Calculated properties

## Ga5 Ni2 Rh1 Ru2 (R3̄m), under uniaxial strain of +1% in the [0001] direction
PET-OMat-S (machine-learned potential) results
strain energy Es: 0.748 meV atom⁻¹
tension-positive uniaxial stress: 1.764 GPa

## Ge1 Pd7 (Fm3̄m)
optPBE-vdW results
bulk modulus: 158 GPa

## tetragonal perovskite strontium hafnate, under uniaxial strain of -1.5% in the [110] direction
r2SCAN0 results
calculated direct gap Eg,dir: 6.829 eV
measured: SrHfO3 (Pnma): band gap = 6.1 eV (film, spectroscopic ellipsometry)

## O1-NiO2 (P-3m1), +1.12% shear strain between [11-20] and [1-100]
rev-vdW-DF2 results
strain energy Es: 0.497 meV atom⁻¹
σ_shear: 1.440 GPa

## Mn1 Sb1 Ti1 (P4/nmm), applied [001]–[100] shear of +3.38%
DFT-PBEsol results
calculated VBM–CBM gap: 0.00 eV

## NiCd3 (Pm-3m)
DFT-r2SCAN results
bulk modulus: 93 GPa

## Ba3CaTe2Se2 (Ima2)
AM05 results
directionally averaged hole effective mass (harmonic mean): 0.402 m0

## Al1 Co1 Fe1 (I4mm)
SevenNet-l3i5 (machine-learned potential) results
remark: doubtful: it relaxed to a cell whose proportions differ from the given one's by over 8%; without LO-TO splitting
highest optical phonon frequency at Γ: 310 cm-1